{"formula": "Pb2NbTiO6", "sg": "#99", "xc": "MACE-MPA-0 (machine-learned potential)", "shear modulus (Hill average) [GPa]": 26.94, "Young's modulus (Hill average) [GPa]": 70.11, "elastic constant C11 [GPa]": 178.3, "elastic constant C12 [GPa]": 70.48, "elastic constant C13 [GPa]": 46.25, "elastic constant C33 [GPa]": 38.32}
{"formula": "C5Si", "sg": "#156", "case": "+1.5% biaxial strain in the (0001) plane", "xc": "PET-OMat-S (machine-learned potential)", "energy relative to the unstrained cell [meV/atom]": 7.003, "mean in-plane stress, positive in tension [GPa]": 9.991}
{"formula": "HfVAsP", "sg": "#44", "case": "on the lattice of TaVAsP", "xc": "GGA-PBE", "mean distance to the nearest neighbour [Å]": 2.473, "mean distance from the Hf site to its 6 nearest neighbours [Å]": 2.604}
{"formula": "HfTiC", "sg": "R3m", "case": "+1.5% biaxial strain in the (10-10) plane", "xc": "GGA-PBE", "volume [Å³ per atom]": 15.2}
{"formula": "CaHfNi2C2", "sg": "#115", "case": "-2% biaxial strain in the (001) plane", "xc": "DFT-LDA", "calculated band gap [eV]": 0.00}
{"formula": "tetragonal BaTiO3", "case": "+2% biaxial strain in the (001) plane, other dimensions held", "measured": "unstrained BaTiO3 (tetragonal perovskite, P4mm): highest zone-centre phonon 520 cm⁻¹ (powder, 300 K, Raman spectroscopy)", "xc": "GGA-PBEsol", "remark": "without LO-TO splitting", "highest zone-center phonon frequency [cm⁻¹]": 511}
{"formula": "ZrMoN2", "sg": "#164", "xc": "SevenNet-l3i5 (machine-learned potential)", "remark": "without LO-TO splitting", "highest zone-center phonon frequency [cm⁻¹]": 408}
{"formula": "V2AlO4", "sg": "#141", "case": "-0.5% biaxial strain in the (001) plane", "xc": "GGA-PBE", "largest spin moment on one atom [μB]": 1.626, "energy relative to the unstrained cell [meV/atom]": 0.552, "mean in-plane stress, positive in tension [GPa]": -1.764}